Computed values

B3LYP run on cerium hexaboride (CeB6) (Pm-3m) finished: mean atomic volume = 10.2 Å^3/atom; vs experiment: volume = 10.16 Å³/atom (338 K, diffraction)
DFT-LDA run on orthorhombic yttrium orthoferrite (Pnma) finished: mean atomic volume = 9.8 Å^3/atom; vs experiment: volume = 11.19 Å³/atom (diffraction)
HSE06 hybrid DFT run on Ag2GeS3 (Cmc2_1) finished: mean atomic volume = 22.7 Å^3/atom; vs experiment: volume = 22.06 Å³/atom (diffraction)
r2SCAN+D4 run on HfAu3 (Pmmn) finished: mean atomic volume = 17.8 Å^3/atom